Computed values

Q: What does PBEsol give for monoclinic FeCo₄Ni₃ (space group Pm)?
A: The magnetic moment per atom is 1.3 μB per atom.

Task: estimate the r²SCAN result for monoclinic Be₂Si₂As₃P (space group Pm) (remark: doubtful).
Answer: harmonic mean of the directional hole effective masses 0.431 m_e

Task: estimate the TM result for the (110) facet of face-centered cubic platinum (9.7 Å film).
Answer: work function φ 5.2 eV
In the lab, it shows a work function of 5.4 eV ((110) face).

Task: estimate the r²SCAN+rVV10 result for Cu incorporated on the Ni sublattice (Cu_Ni) in tetragonal RhNiP (space group P4/nmm) (1 in 8) (remark: doubtful).
Answer: electronic density of states near the Fermi level (within about 0.4 eV) 0.221 states/eV per atom

Q: What does HSE12+SOC give for tetragonal AgCuIn₄ (space group P4/mmm)?
A: The calculated energy gap is 0.0 eV.

Q: What does vdW-DF give for Cu incorporated on the Ni sublattice (Cu_Ni) (site 2 of 7) in monoclinic PdNi₇Ge₄ (space group Pm) (1 in 14) (remark: doubtful: it includes the strain energy of another functional's geometry)?
A: The ΔE_sub is 0.6 eV.

Task: estimate the HSE06 result for monoclinic Y₂OS₂ (space group P2₁/c).
Answer: smallest interatomic separation 2.242 Å

Q: What does rVV10 give for W2SeTe3 (space group Cm)?
A: The mean atomic volume is 25 Å³ per atom.